First-principles data

r²SCAN gives AuNbI6 (R-3) a volume of 35.8 A^3/atom.

r²SCAN gives rhombohedral vanadium dioxide (R-3) a calculated energy gap of 0.60 eV. As measured, VO2 (monoclinic M1, P21/c) has a band gap of 0.6 eV.

r²SCAN gives cubic CdLa₃ (Pm-3m) (spin-restricted) a modulus of rigidity (G) of 20 GPa and an elastic modulus of 50 GPa.

r²SCAN gives tetragonal IrAg₂Li₂O₄ (P4₂/m) a theoretical density of 7.31 g/cc, an energy relative to the most stable decomposition products of 214 meV/atom and a crystal binding energy relative to isolated atoms of 3.95 eV per atom.

GGA-PBE gives tetragonal Sn₃La₅ (I4/mcm) a net magnetic moment μ of 0.13 Bohr magnetons per atom.

r2SCAN+rVV10 predicts that ilmenite-type VCuO₃ (R-3) has a net magnetic moment μ of 0.00 Bohr magnetons per atom.

r2SCAN+rVV10 predicts that Li2ZnSiS4 (Pc) has a formation energy per atom of -1.17 eV per atom.

r²SCAN predicts that hexagonal Ti₂Zr₃Si₃ (P6₃/mcm) has a theoretical density of 5.38 g/cc, an energy relative to the most stable decomposition products of -38 meV/atom and a crystal binding energy relative to isolated atoms of 5.95 eV per atom.

r²SCAN gives orthorhombic Zn₂Pt₅Ni₃ (Cmmm) a volume of 13.5 A^3/atom.

r²SCAN predicts that monoclinic Ni₃Ca₄C₅ (C2/m) (spin-restricted) has a volume of 16.5 A^3/atom.

r2SCAN+U predicts that rhombohedral Mn₄O₇ (R-3) has a largest atomic magnetic moment of 4.01 μB, a volume magnetization μ_0M of 0.00 T and a min(E_non-FM) − E_FM of -11 meV per magnetic atom.

HSE06+D3 predicts that Bi2TeSeI2 (Pmn21) has a net magnetic moment μ of 0.00 Bohr magnetons per atom.

r2SCAN+rVV10 predicts that orthorhombic SnCaBa (Pnma) has a theoretical density of 4.37 g/cc, an energy relative to the most stable decomposition products of -58 meV/atom and a crystal binding energy relative to isolated atoms of 3.48 eV per atom.

r²SCAN predicts that hexagonal BiAuCa (P6₃mc) has a volume of 27.0 A^3/atom. In the lab, BiAuCa (F-43m) shows a volume of 26.80 Å³/atom (diffraction).

r²SCAN gives monoclinic manganese phosphorus trisulfide (C2/m) a theoretical density of 2.81 g/cc, an energy relative to the most stable decomposition products of -80 meV/atom and a crystal binding energy relative to isolated atoms of 3.76 eV per atom.

r²SCAN gives tetragonal RuLaPH (P4/nmm) a volume of 16.4 A^3/atom.